Computed values

crystal & space group & system & method & remark & result & experiment \\
\hline
Nb4C3 & R-3m & (11-20) surface, 7.8 Å film & GGA-PBEsol & - & nearest-neighbor distance averaged over all atoms 2.095 Å; separation of the film's two opposite outermost atomic planes 6.275 Å; minimum interatomic distance 2.032 Å & - \\
WVO4 & Cmmm & (100) surface, 6.6 Å film & r2SCAN meta-GGA & not the ground state & net spin moment 0.2 μ_B/atom & - \\
rutile GeO$_2$ (100) surface & - & 6.6-Å-thick slab & HSE06@PBE & - & calculated lowest direct bandgap 4.331 eV & bulk GeO2 (rutile, P42/mnm): band gap 4.6 eV (single crystal, spectroscopic ellipsometry) \\
layered hexagonal AlN (11$\bar{2}$0) surface & - & 16.5-Å-thick slab & RPBE & - & ionization potential (IP) 4.4 eV & AlN (P63mc): ionisation energy 9.5 eV (air-exposed epitaxial film, unchanged after sputter and anneal, synchrotron ARUPS) \\
HfTa2Si9C12 & P31m & - & GFN1-xTB (tight binding) & - & DOS near E$_F$ (about ±0.4 eV) 0.306 states/eV per atom; alloy formation enthalpy from the P3m1 parent compounds TaSi$_3$C$_4$ and HfSi$_3$C$_4$ -137.8 meV per atom & - \\
rutile WO2 & P42/mnm & (100) surface, 5.0 Å film & r2SCAN meta-GGA & - & DOS near E$_F$ (about ±0.2 eV) 0.487 states/eV per atom & - \\
Ge$_2$BiSb$_3$Te$_8$ & Pm & isolated sheet, 1-layer & DFT-LDA & - & calculated bandgap 0.3 eV & - \\
ordered Ge$_{0.875}$Si$_{0.125}$ & Pmm2 & neutral vacancy on the Ge sublattice (VGe) (site 4 of 5), +3% biaxial strain in the (100) plane (cubic {110}), 32-atom supercell, Si-rich conditions & GGA-PBE & doubtful: it includes the strain energy of another functional's geometry & defect formation energy 2.8 eV & - \\
ordered Sn$_{0.125}$Ge$_{0.625}$Si$_{0.25}$ & P3m1 & P at the Si position (PSi) (site 2 of 2), site fraction 1/8 & GGA-PBEsol & - & lattice parameter along the a axis 4.043 Å; c 13.23 Å; doped-site bond distance d$_{avg}$, averaged over the 4 nearest neighbours 2.427 Å; per-atom volume change ΔV/V$_0$ -0.192 % & - \\
zinc blende TiC & F$\bar{4}$3m & neutral vacancy on the Ti sublattice (VTi), supercell size: 32 atoms & DFT-LDA & - & calculated gap between the highest occupied and lowest unoccupied levels 0.000 eV & - \\
Sn3S4Se2 & P-3m1 & As substituting for Se, 1 in 8 & HSE06 hybrid DFT & doubtful & total spin magnetic moment of the cell 1 μB & - \\
Al3B5N8 & Cm & neutral B vacancy (site 4 of 5), 32-atom cell & r2SCAN meta-GGA & - & mean radial displacement of the defect's first coordination shell (positive outward) 0.219 Å; maximum atomic displacement in the host lattice 0.248 Å & - \\
SiC (11$\bar{2}$0) surface & P6$_3$/mmc & 7.1-Å-thick slab & PET-OMat-S (machine-learned potential) & - & γ$_{surf}$ 2.6 J m-2 & SiC (hexagonal, P63mc): mean surface energy 3 J/m² \\
Ge2SiC & P3m1 & (11-20) surface, 5.2 Å film & GGA-PBE & doubtful: it includes the strain energy of another functional's geometry & γ$_{surf}$ 0.5 J m-2 & - \\
ordered In$_{0.5}$Ga$_{0.5}$S & Pmn2$_1$ & neutral vacancy on the Ga sublattice (VGa), supercell size: 32 atoms & GGA-PBEsol & doubtful & total spin magnetic moment of the cell 0.096 μB; largest local magnetic moment (spin contribution) 0.016 μB & - \\
Ni$_2$CuAl & Pmm2 & - & GGA-PBEsol & - & atomic volume 11 A^3/atom & - \\
Be2Zn3CdTe6 & P1 & - & GGA-PBEsol & - & ρ 5.659 g/cm^3; nearest-neighbor distance averaged over all atoms 2.510 Å; lattice parameter along the a axis 7.317 Å; b-axis lattice constant 7.317 Å; c 7.336 Å; Zn–neighbour distance averaged over the 4 closest atoms 2.627 Å & - \\
ordered Sb$_2$Se$_{1.5}$Te$_{1.5}$ & Pm & isolated sheet, 1-layer & DFT-LDA & doubtful & EA 4.4 eV & - \\
WC-type NbN & P$\bar{6}$m2 & neutral vacancy on the N sublattice (VN), Nb-rich case, periodic cell with 36 atoms & r2SCAN meta-GGA & doubtful: it includes the strain energy of another functional's geometry & defect formation energy 2.1 eV & - \\
ordered CsI$_{0.75}$Br$_{0.25}$ & Im$\bar{3}$m & - & AM05 & - & enthalpy of formation -1.9 eV/atom & - \\
Cu$_2$NiSn & P2$_1$/m & - & SevenNet-0 (machine-learned potential) & - & enthalpy of formation -0.1 eV/atom & Cu2NiSn (alloy, Fm-3m): formation enthalpy -56.39 kJ/mol (298 K, tin solution drop calorimetry) \\
ordered GaAs$_{0.75}$Sb$_{0.25}$ & R3m & neutral vacancy on the Ga sublattice (VGa) (site 3 of 4), supercell size: 32 atoms & GGA-PBE & - & mean radial displacement of the defect's first coordination shell (positive outward) -0.197 Å; maximum atomic displacement in the host lattice 0.251 Å & - \\
ordered W$_{0.5}$Mo$_{0.5}$Si$_2$ & Pmmn & - & GGA-PBE & - & DOS near E$_F$ (about ±0.4 eV) 0.128 states/eV per atom & - \\
alpha-Sr2VO4 & I4/mmm & (001) surface, 12.6 Å film & GGA-PBEsol & - & net spin moment 0.1 μ_B/atom & - \\